DFT results

Within HSE06, the (001) surface of Zr4Al (I4/m, #87) (8.5 Å film) is found to have a theoretical electronic band gap of 0.00 eV.
Within r2SCAN, Cs2UO4 (I4/mmm, #139) is found to have a theoretical electronic band gap of 2.06 eV.
Within HISS, Ta2TiW3Mo10 (Pmmm, #47) is found to have a theoretical electronic band gap of 0.00 eV.
GdGa2 (P6/mmm) was studied in HSEsol, where its theoretical electronic band gap equals 0.00 eV.
As measured, CdS0.6Te0.4 (alloy) has an optical gap of 1.54 eV (film, direct allowed transition, Tauc plot). Within HISS, the (11-20) surface of Cd5S3Te2 (R3m, #160) (8.6 Å film) is found to have a theoretical electronic band gap of 2.50 eV.
Within HSE03, the (110) surface of ScAg4 (I4/m, #87) (4.6 Å film) is found to have a theoretical electronic band gap of 0.00 eV.
The (001) surface of RuPt2 (I4/mmm) (5.8 Å film) was studied in r2SCAN, where its theoretical electronic band gap equals 0.00 eV.
Within HSEsol, the (010) surface of SnSi6C (Cm, #8) (7.3 Å film) is found to have a theoretical electronic band gap of 0.25 eV.
A (100) film of TaV5C4 (about 12 Å thick (on the ordered crystal's own axes), with W for the outermost V) was studied in PBEsol, where its theoretical electronic band gap equals 0.00 eV.
The (110) surface of YAuCuIn (F-43m, #216) (7.1 Å film) was studied in HSE06, where its theoretical electronic band gap equals 0.00 eV.
The (100) surface of YRuSi (P4/nmm, #129) (6.2 Å film) was studied in PBEsol+DMFT, where its theoretical electronic band gap equals 0.00 eV.
A thin (100)-oriented layer of Ba2Cu2O3 (about 13 Å thick (on the ordered crystal's own axes), with Pb for the outermost Ba) was studied in LDA, where its theoretical electronic band gap equals 0.98 eV.
A (101) film of RuIrCu (about 10 Å thick) was studied in v2-sregTM, where its theoretical electronic band gap equals 0.00 eV.
When bulk MnS2 (Pa-3) is measured, the band gap is 2.0 eV (approximate value quoted from Zhou et al.). A nanosheet of MnS2 (P-3m1, #164) (3 layers) was studied in SCAN+rVV10, where its theoretical electronic band gap equals 0.38 eV.
In the lab, bulk Li2ZnSiS4 (orthorhombic) shows a band gap of 3.9 eV. Within HSE06, the (100) surface of Li2ZnSiS4 (I-4, #82) (8.3 Å film) is found to have a theoretical electronic band gap of 4.08 eV.
In the lab, LuFeO3 (Pnma) shows an optical gap of 2.06 eV (taking the gap as direct, at an unstated temperature, from a Tauc plot of absorbance, on a powder). The (100) surface of orthorhombic LuFeO3 (11.0 Å film) was studied in r2SCAN+rVV10, where its theoretical electronic band gap equals 0.44 eV.
Within HSE06, the (100) surface of SrIn8 (I4/mmm) (4.9 Å film) is found to have a theoretical electronic band gap of 0.00 eV.
Within LDA, the (010) surface of Ag2PdF4 (P21/c, #14) (4.4 Å film) is found to have a theoretical electronic band gap of 1.37 eV.
Within r2SCAN+D3(BJ), a sheet of CuS2C2O6F6 (P-1) (1 layer) is found to have a theoretical electronic band gap of 1.00 eV.
Within HSE06, the (010) surface of Fe3CoNi6 (P21/m, #11) (4.0 Å film) is found to have a theoretical electronic band gap of 0.00 eV.
Within r2SCAN, Co2Pt3NiCu2 (P-1, #2) is found to have a theoretical electronic band gap of 0.00 eV.
gamma′-TiCo3 was studied in OFR2, where its theoretical electronic band gap equals 0.00 eV.
The (110) surface of TiNi4Al5 (P4/mmm, #123) (8.0 Å film) was studied in HSE06, where its theoretical electronic band gap equals 0.00 eV.
KMgSbCl6 (P312, #149) was studied in r2SCAN, where its theoretical electronic band gap equals 3.74 eV.
The (100) surface of Au2SnBi (Pmmn, #59) (8.8 Å film) was studied in r2SCAN+SOC, where its theoretical electronic band gap equals 0.00 eV.
Hf6PdSb (Pm-3, #200) was studied in HISS, where its theoretical electronic band gap equals 0.00 eV.
A thin (101)-oriented layer of Ca3W2N6 (about 8 Å thick (on the ordered crystal's own axes), with As for the outermost N) was studied in HSE06, where its theoretical electronic band gap equals 1.24 eV.
The (100) surface of SnSe3 (P21/m) (11.2 Å film) was studied in HSE06, where its theoretical electronic band gap equals 0.49 eV.
The (110) surface of AgBSe2 (I-42d, #122) (6.0 Å film) was studied in TM, where its theoretical electronic band gap equals 1.77 eV.
Mg2CdO3 (P2/m, #10) was studied in HSE06, where its theoretical electronic band gap equals 3.15 eV.
In experiments on Al0.8Ga0.2Sb (alloy, F-43m), the band gap is 1.49 eV (300 K, cast ingot, p-type 8.6e17 to 2.8e18 cm-3, optical). The (100) surface of GaAl4Sb5 (I-4m2, #119) (6.5 Å film) was studied in HSE03, where its theoretical electronic band gap equals 0.43 eV.
Within HSE06, LaYSc2Zn2In2 (P-4m2, #115) is found to have a theoretical electronic band gap of 0.00 eV.